Computed values

We ran DFT-PBEsol on Sr3NiN2O (space group P4/mmm, No. 123) (on the lattice of Ba3NiN2O) and found that its magnetization M is 0.3 μ_B/atom.
When iron monotelluride (space group P6_3/mmc, No. 194) is calculated with OFR2, the magnetization M is 0.9 μ_B/atom.
When NbRuCo4 (space group F-43m, No. 216) (+1.5% biaxial strain in the (111) plane) is calculated with TM, the magnetization M is 1.1 μ_B/atom.
When WCrNi6 (space group Pmm2, No. 25) (+2% uniaxial strain along [010], other dimensions held) is calculated with DFT-r2SCAN, the magnetization M is 0.0 μ_B/atom.
We ran DFT-PBEsol on Mn2Ni5Si (space group Pbam, No. 55) and found that its magnetization M is 1.2 μ_B/atom.
We ran DFT-HSE06 on Sr2FeZnO6 (space group Fm-3m, No. 225) (at 3 GPa) and found that its magnetization M is 0.4 μ_B/atom.
We ran OFR2 on EuSe2 (space group P4/nmm) and found that its magnetization M is 2.1 μ_B/atom. In the lab, EuSe2 (tetragonal, I4/mcm) shows a saturation moment per atom of 2.333 μB (single crystal, in a saturating field, 2 K, isothermal magnetisation).
When Mn4FeRu3Ni4Ga4 (space group P-43m, No. 215) is calculated with DFT-HSE06, the magnetization M is 1.3 μ_B/atom.
When Hf2VTe6 (space group C2/m, No. 12) is calculated with HSEsol, the magnetization M is 0.2 μ_B/atom.
When Mn2FePtNi2 (space group P4mm, No. 99) is calculated with MS1, the magnetization M is 2.1 μ_B/atom.
We ran DFT-PBEsol on Nb5Fe (space group C2/m, No. 12) and found that its magnetization M is 0.0 μ_B/atom.
When K2NiCl5 (space group I4mm) is calculated with mTASK, the magnetization M is 0.1 μ_B/atom.
We ran MS2 on La2ScFeO6 (space group P-6m2) and found that its magnetization M is 0.5 μ_B/atom.
We ran DFT-r2SCAN on V2FeGaN (space group P4/mmm) and found that its magnetization M is 0.3 μ_B/atom.
We ran DFT-PBEsol on Pd9Ni2S (space group P4/mmm, No. 123) (remark: doubtful) and found that its magnetization M is 0.3 μ_B/atom.
We ran DFT-r2SCAN on BaMnZnF6 (space group P312, No. 149) and found that its magnetization M is 0.6 μ_B/atom.